r2SCAN meta-GGA predicts that ordered Mg0.5Zn0.5O (Cm) (remark: doubtful: it includes the strain energy of another functional's geometry) has an energy of formation of -2.29 eV/atom.
optB88-vdW gives CuScI3Br (Cm) (remark: doubtful) a mean electron mass of 1.04 m_e.
MACE-MPA-0 (machine-learned potential) predicts that InGaNAs (P3m1) (+1% biaxial strain in the (11-20) plane) has an energy relative to the unstrained cell of 1.446 meV/atom and a mean in-plane stress, positive in tension of 1.177 GPa.
DFT (PBEsol) predicts that Ga2CuInO4 (P-6m2) (strained +2.25% in shear between [0001] and [11-20]) has a mean distance to the nearest neighbour of 1.971 Å, a shortest distance from O to its first shell of neighbours of 1.844 Å and a longest distance from O to its first shell of neighbours of 2.256 Å.
GLLB-SC predicts that chalcopyrite-type ZnSiP2 (with the lattice vectors of ZnGeP2) has a theoretical smallest direct gap of 2.478 eV. When unstrained ZnSiP2 (chalcopyrite, I-42d) is measured, the smallest direct gap is 2.96 eV (298 K, at Gamma).
HSE06@PBE gives SnO2 (P3121) a theoretical smallest direct gap of 3.288 eV. Experimentally, SnO2 (tetragonal, P42/mnm) has a band gap of 3.6 eV.
r2SCAN meta-GGA predicts that α-B6O (remark: doubtful) has a hole mass (harmonic mean over directions) of 0.509 m_e.
DFT (PBEsol) predicts that AlAg (Fd-3m) has a density of 6.711 g/cm³, a mean distance to the nearest neighbour of 2.788 Å, a lattice constant a of 6.439 Å and a mean distance from the Ag site to its 8 nearest neighbours of 2.788 Å.
DFT (PBE) gives Li2MnCoP2 (P-4m2) a lattice constant a of 3.705 Å, a lattice constant c of 5.881 Å, a density of 3.902 g/cm³ and a mean distance to the nearest neighbour of 2.353 Å.
HSE06@PBE predicts that Cd2MgMoO6 (I4/m) (on the lattice of Sr2MgMoO6) has a theoretical band gap of 2.71 eV.
PW91 gives TiFe (Pm-3m) (at 4 GPa) a mean Fermi velocity of 4.217 10⁵ m/s, a Drude plasma energy (mean over directions) of 3.812 eV and a resistivity times mean free path, ρλ (mean over directions) of 18.95 10⁻¹⁶ Ω m².
PET-OMat-S (machine-learned potential) gives CuPt2Co6Fe5 (P4mm) (remark: without LO-TO splitting) a top optical phonon of 277 cm-1.
PBE+D3(BJ) gives CdCl2-type NiCl2 (remark: without LO-TO splitting) a top optical phonon of 262 cm-1.
DFT (PBEsol) predicts that Zr3Mg (Pm-3m) has a volume of 21.5 Å³/atom.
DFT (PBEsol) gives VCuAsO6 (Cc) a volume of 12.9 Å³/atom.
DFT (PBE) predicts that Al5Cu2Rh5Ti2 (P4mm) has a density of states within about 0.4 eV of the Fermi level of 0.489 states/eV per atom and a spin polarisation near the Fermi level of 2.82 %.
DFT (PBE) gives La2MgO4 (I4/mmm) a lattice constant a of 3.926 Å, a lattice constant c of 12.58 Å, a density of 6.271 g/cm³, a mean distance to the nearest neighbour of 2.145 Å, a shortest distance from La to its first shell of neighbours of 2.320 Å and a longest distance from La to its first shell of neighbours of 2.825 Å.
DFT (PBEsol) gives ordered Sn0.5Ge0.5 (I212121) ((001) plane strained biaxially by -1.6%) a density of states within about 0.2 eV of the Fermi level of 0.057 states/eV per atom, an energy relative to the unstrained cell of 4.205 meV/atom and a mean in-plane stress, positive in tension of -1.432 GPa.
optB88-vdW gives Hf3GeO8 (Cm) a volume of 13.9 Å³/atom.
HSE06@PBE gives MgHgS2 (P-4m2) a theoretical band gap of 2.12 eV.
DFT (PBE) gives HfZr4N5 (I4/m) (+1.2% biaxial strain in the (100) plane) a density of states within about 0.2 eV of the Fermi level of 0.347 states/eV per atom, an energy relative to the unstrained cell of 5.160 meV/atom and a mean in-plane stress, positive in tension of 5.910 GPa.
r2SCAN+rVV10 predicts that a sheet of HfZrS4 (+3% biaxial strain in its plane) has an electron affinity of 5.07 eV.
MACE-MPA-0+D3(BJ) (machine-learned potential) gives a 2D sheet of BiSbSTe2 (+3% equibiaxial in-plane strain) an energy relative to the unstrained cell of 10.85 meV/atom and a mean in-plane stress, positive in tension of 1.806 N/m.
PBE0 gives ordered InAs0.5Sb0.5 (R3m) a theoretical band gap of 0.27 eV. In the lab, InAs0.5Sb0.5 (alloy, zinc blende, F-43m) shows a band gap of 0.11 eV (film, 5 K, magneto-infrared transmission).